Calculated properties

Within PET-OMat-S (machine-learned potential), Ti2Mo2C3 (#12) (+1.5% biaxial strain in the (001) plane) is found to have a lowest Γ-point phonon frequency excluding acoustic modes (imaginary reported as negative) of 172.4 cm-1.
Within MGGAC, KBeN (Cmce) is found to have an electron effective mass m* of 0.53 m_e.
Within HSE06, ordered Sr0.75Ca0.25Se (#65) is found to have a theoretical E_gap of 3.05 eV.
As measured, unstrained Mg2Si (Fm-3m) has a band gap of 0.77 eV (extrapolated to 0 K). magnesium silicide (Mg2Si) (#225) (-1.5% biaxial strain in the (110) plane) was studied in HSE06, where its theoretical E_gap equals 0.41 eV.